Computed values

Compound; Space group; Case; Theory; Remark; Result; measured
lanthanum iridium silicide LaIr3Si2; P6/mmm, No. 191; -; PBE+rVV10L; -; formation energy -0.93 eV/atom; -
SnSi2; P3m1; -; B3LYP; -; computed minimum vertical band gap 1.023 eV; -
FeMn2CSn; P4/mmm; at 8 GPa; SevenNet-0 (machine-learned potential); -; volume per atom 11.4 A^3/atom; -
hafnium niobium nitride HfNbN2; P4/mmm, No. 123; -; PBEsol; -; "D_calc 11.35 g cm⁻³; average nearest-neighbor distance 2.220 Å; lattice parameter along the a axis 3.140 Å; lattice parameter c 4.443 Å; mean distance d_avg of the 6 nearest atoms from the Hf site 2.221 Å"; -
α-germanium(II) sulfide; -; -; HSE06; -; computed bandgap 1.95 eV; band gap 1.69 eV (orthorhombic layered alpha-GeS, 0 K, optical absorption)
SnTiSi2O8; P-4m2, No. 115; -; SCAN; -; computed minimum vertical band gap 4.220 eV; -
Zr2RhAuSn2 intermetallic; R3m, No. 160; -; MACE-MPA-0 (machine-learned potential); -; "GH 48.42 GPa; modulus of elasticity (Hill average) 127.7 GPa; c11 185.2 GPa; c12 86.55 GPa; c13 79.02 GPa; c33 193.9 GPa"; -
PbTi2SnO6; P4/mmm; -; rSCAN; doubtful: it includes the strain energy of another functional's geometry; formation energy -2.42 eV/atom; -
Al5P3As2; I-4m2, No. 119; -2.25% biaxial strain parallel to (110); r2SCAN; without LO-TO splitting; highest optical phonon frequency at Γ 469 cm⁻¹; -
lead tin chloride PbSnCl4; -; two-dimensional crystal; HSE06@PBE; doubtful: the step to a band edge, which was taken from another method's bands, may not hold here; ionization potential (IP) 7.45 eV; -
scandium indium nitride ScInN2; P-3m1, No. 164; -; PBEsol; -; CBM effective mass 0.38 m0; -
indium gallium aluminum nitride InGaAl2N4; Pm, No. 6; +4.5% [001]/[010] shear strain; PET-OMat-S (machine-learned potential); -; "E_strain 7.140 meV/atom; shear stress component 4.159 GPa"; -
GaIn2PAs2; Cm, No. 8; -; rSCAN; doubtful: it includes the strain energy of another functional's geometry; formation energy -0.41 eV/atom; -
tungsten molybdenum telluride WMoTe4; -; two-dimensional crystal, +2% in-plane biaxial strain; HSE06@PBE; -; electron affinity χ 3.49 eV; -
Ge7Si3; R3m, No. 160; -; SevenNet-l3i5 (machine-learned potential); -; volume per atom 22.6 A^3/atom; -
SnHfSrBaO6; Pmmm, No. 47; uniaxial ε_[010] = +1.6%, ε⊥ = 0; r2SCAN+SOC; -; CBM effective mass 0.36 m0; -